First-principles data

CaWO4 (calcium tungstate) (I41/a) | HSE | calculated least direct gap: 5.71 eV
K2NaAs (P63/mmc) | HSE | calculated least direct gap: 0.75 eV
KNa2YBr6 (R3) | HSE | calculated least direct gap: 5.82 eV
zircon-type scandium vanadate | HSE | calculated least direct gap: 4.16 eV; vs observed: optical gap 3.49 eV (77 K, lowest band of the luminescence excitation spectrum)
Cs3NbCl8 (P63mc) | HSE | calculated least direct gap: 1.91 eV
BaS2 (barium disulfide) (C2/c) | HSE | calculated least direct gap: 2.75 eV
SrCoF5 (P21/c) | r2SCAN+U | calculated least direct gap: 2.49 eV
Li4Sr3Si2N6 (C2/m) | HSE | calculated least direct gap: 3.23 eV | calculated band gap with spin-orbit coupling: 3.21 eV
BaZrTe3 (Pnma) | HSE | calculated least direct gap: 0.34 eV | calculated band gap with spin-orbit coupling: 0.20 eV
SrAg2SiS4 (I222) | HSE | calculated least direct gap: 2.09 eV | calculated band gap with spin-orbit coupling: 1.69 eV; vs observed: SrAg2SiS4 (tetragonal Ag2BaGeS4 type, I-42m): band gap 2.08 eV (powder, diffuse reflectance)
Ta2O5 (Pnma) | HSE | calculated least direct gap: 4.56 eV | calculated band gap with spin-orbit coupling: 4.49 eV; vs observed: Ta2O5 (Amm2): band gap 4.0 eV (powder, diffuse reflectance); Ta2O5 (phase not stated): band gap 4.0 eV
SrCrN2 (P21/c) | PBE0 | calculated least direct gap: 2.21 eV | calculated band gap with spin-orbit coupling: 2.11 eV | density: 4.67 g/cm³ | energy above competing phases: 115 meV/atom
Bi2MgSnO6 (R3) | HSE | calculated least direct gap: 4.48 eV | calculated band gap with spin-orbit coupling: 3.80 eV
Tl2S3 (thallium(III) sulfide) (Cmc21) | HSE | calculated least direct gap: 1.32 eV
K2PbIn2O6 (C2/m) | HSE | calculated least direct gap: 3.19 eV
Sb2AsS2 (C2/m) | HSE | calculated least direct gap: 0.84 eV
BaAl(BO3)F2 (P63/m) | HSE | calculated least direct gap: 8.52 eV; vs observed: BaAl(BO3)F2 (P-62c): optical gap 7.52 eV (UV absorption edge)
Li5Cu2Fe5O12 (C2) | HSE | calculated least direct gap: 2.84 eV
Ca5Y3Mn3Ti5O24 (P1) | HSE | calculated least direct gap: 1.82 eV
Cu6CrO8 (Fm-3m) | HSE | calculated least direct gap: 2.00 eV | density: 5.08 g/cm³ | energy above competing phases: 106 meV/atom
Na3Cu(CO3)(PO4) (P21/m) | r2SCAN+U | calculated least direct gap: 2.42 eV
t-hafnium oxide | HSE | calculated least direct gap: 6.45 eV; vs observed: HfO2 (phase not stated): smallest direct gap 5.9 eV
anti-Ruddlesden–Popper Ca4As2O | HSE | calculated least direct gap: 2.20 eV
AgCdAlTe3 (Cm) | HSE | calculated least direct gap: 1.34 eV | calculated band gap with spin-orbit coupling: 1.21 eV